Computed values

PBE+U gives Cr2Ag5O6 [P-31m] a lattice parameter a of 5.580 Å and a lattice parameter c of 6.253 Å. MACE-MPA-0 (machine-learned potential) predicts that La2AlNiO6 [P4/mmm] has an atomic volume of 11.4 Å^3/atom. HSE06@PBE gives Ga2AlBN4 [Pm] ((001) plane strained biaxially by -3%, remaining dimensions unchanged) a computed E_gap of 3.60 eV. PW91 gives YFe5 [P6/mmm] (-2% equibiaxial strain in (0001)) a net spin moment of 1.43 Bohr magnetons per atom. LAK gives diamond-cubic Ge [Fd-3m] (remark: without LO-TO splitting) a highest phonon wavenumber at q = 0 (without LO–TO splitting) of 296 cm^-1. As measured, Ge (Fd-3m) has a highest zone-centre phonon of 301 cm⁻¹ (diamond type, Raman scattering). DFT-LDA gives ordered Ge0.5Si0.5O2 [I4_1md] a lowest zone-centre optic mode frequency (negative when imaginary) of 188.7 cm^-1, a mean electronic dielectric constant ε_∞ of 3.800, a long-wavelength index of refraction (isotropic average) of 1.949 and a birefringence (n_e − n_o) of 0.070. DFT-LDA gives LiAsO2 [P4mm] (remark: doubtful) a hole effective mass m_h* harmonically averaged over directions of 1.091 m_0. GGA-PBE gives Ba2SnTiO6 [P4/mmm] (4 GPa) an atomic volume of 13.6 Å^3/atom. GGA-PBE predicts that BaCuCoAs2 [I-4m2] (-2% equibiaxial strain in (001)) has an atomic volume of 20.6 Å^3/atom. DFT-LDA gives IF3 [Cmc2_1] (remark: doubtful) an atomic volume of 15.2 Å^3/atom. GGA-PBEsol gives Sb2Se5 [P2_1/c] a hole effective mass m_h* harmonically averaged over directions of 0.910 m_0. HSE gives Sr3VO4 [Pm-3m] a computed E_gap of 3.91 eV. r2SCAN+SOC predicts that W2MoSi6 [C2/m] has a computed E_gap of 0.00 eV. rigid-ion Morse (force field) gives Fe2O3 [R-3c] an atomic volume of 9.5 Å^3/atom. In experiments on Fe2O3 (R-3c), the volume is 10.04 Å³/atom (diffraction). rev-vdW-DF2 predicts that Al3NSb2 [Immm] has an electronic density of states near the Fermi level (within about 0.2 eV) of 0.284 states/eV per atom. PET-OMAD-S (machine-learned potential) predicts that ordered Mo0.5W0.5O3 [P4mm] has an atomic volume of 13.9 Å^3/atom.